First-principles data

According to r²SCAN, alpha-PbO (space group P4/nmm) (-1% uniaxial strain along [110]) has a calculated band-gap energy of 1.49 eV. When unstrained PbO (tetragonal alpha-PbO, P4/nmm) is measured, the band gap is 1.9 eV (optical measurement).